At the r2SCAN level, Rb2ScReO6 [P-31c, trigonal] shows a ΔEf of -2.35 eV atom⁻¹.
According to HSE06, Al3(BO3)2F3 [R32, rhombohedral] has a calculated min. direct gap of 7.69 eV.
According to r2SCAN, Na6Ru3O10 [P1, triclinic] has a ΔEf of -1.51 eV atom⁻¹.
At the r²SCAN+rVV10 level, Cu2MnTe2 [C2/c, monoclinic] shows a ΔEf of -0.24 eV atom⁻¹.
At the r²SCAN+rVV10 level, NaAgBi [P-6m2, hexagonal] shows a ΔEf of -0.21 eV atom⁻¹.
According to r2SCAN, CdGaAlTe4 [Pc] has a V/N of 33.0 Å³ per atom.
At the r²SCAN linear response level, LiMn2GeN [P4/mmm, tetragonal] (transition: Néel) shows a paramagnetic Curie temperature θp from linear-response theory of 484 K.
At the HSE06 level, Ba3Cu2S2F4 [I4/mmm, tetragonal] shows a calculated band gap of 2.85 eV.
According to PBEsol, at 300 K with vibrations, K2PdC2 [P-3m1, trigonal] has a V(300 K) from PBEsol including phonons of 23.93 Å³ per atom.
At the PET-MAD level, LaPt3Be2 [P6/mmm] (temperature: 1200) shows a mean linear thermal expansion coefficient from 300 to 1200 K by molecular dynamics with a universal interatomic potential of 11.5 10⁻⁶/K and an axial CTE anisotropy α_max − α_min (300–1200 K, universal MLIP MD) of 3.3 10⁻⁶/K.
At the r2SCAN level, BaHg(CO3)2 [P21/c] shows a V/N of 15.8 Å³ per atom.
In experiments on TlAgTe (Pnma), the volume is 27.44 Å³/atom (diffraction). At the r2SCAN level, TlAgTe [Pnma, orthorhombic] shows a V/N of 28.5 Å³ per atom.
According to r²SCAN+rVV10, KCrBr3 [Pnma, orthorhombic] has a calculated density of 3.99 g/cm3, an energy above the convex hull of competing phases of -5 meV per atom, an atomization energy per atom of 3.21 eV atom⁻¹ and a total DOS at the Fermi energy of 0.19 per eV per atom.
According to HSE06, Ag2PdCl6 [P-31m, trigonal] has a calculated min. direct gap of 1.30 eV.
In the lab, AgGaSe2 (I-42d) shows a volume of 24.26 Å³/atom (diffraction). At the r²SCAN+D4 level, chalcopyrite AgGaSe2 shows a V/N of 24.5 Å³ per atom.
At the PBE0 level, NaH2P3O6F6 [C2/c, monoclinic] shows a net magnetic moment μ of 0.00 μB/atom.
Experiment gives Ti2O3 (R-3c) a shear modulus of 94.5 GPa. At the PBE level, corundum-type Ti2O3 shows a G of 87 GPa and a tensile modulus of 229 GPa.
At the r²SCAN+U level, MnFeF5 [C2, monoclinic] shows a V/N of 12.4 Å³ per atom.
According to r2SCAN, Pt3B [Imma, orthorhombic] has a bulk modulus B of 194 GPa.
According to r²SCAN+rVV10, As2S [Pmmn] has a ΔEf of -0.04 eV atom⁻¹.
When Na2SO4 (Cmcm) is measured, the formation enthalpy is -330.9 kcal/mol, or -2.0499 eV/atom (III, 298 K). At the HSE06 level, Na2SO4 [Cmcm, orthorhombic] shows a ΔEf of -1.88 eV atom⁻¹.
According to r2SCAN, MgMn2Ge [Cmcm] has a degree of spin polarisation of a current flowing in the best direction of 19 %, a maximal altermagnetic spin-splitting energy of 1.27 eV, an average altermagnetic spin splitting of 0.358 eV and an energy of the lowest non-altermagnetic order relative to the lowest altermagnetic order of 85.1 meV per magnetic atom.
At the r²SCANh level, Ac4BiO4Br [Cm, monoclinic] shows a calculated min. direct gap of 2.11 eV, a calculated density of 7.95 g/cm3 and an energy above the convex hull of competing phases of 45 meV per atom.
According to an independent-particle absorption spectrum with spin-orbit coupling (PBE, with HSE06's shift), Mg2ZrI6 [P3m1, trigonal] (gap: HSE06, wavelength: 589, thickness: 500) has a calculated optical absorption edge minus bandgap (with SOC) of 0.00 eV, a difference in optical absorption threshold between polarizations including spin-orbit interaction of 0.89 eV, a linear absorption coefficient at a wavelength of 589 nm including spin-orbit effects of 19.16 per μm, an upper limit of solar power conversion efficiency (PCE) for a 500 nm film with SOC included of 32.4 %, a n(589 nm) with SOC of 1.87 and a birefringence Δn at 589 nm including spin-orbit coupling of 0.852.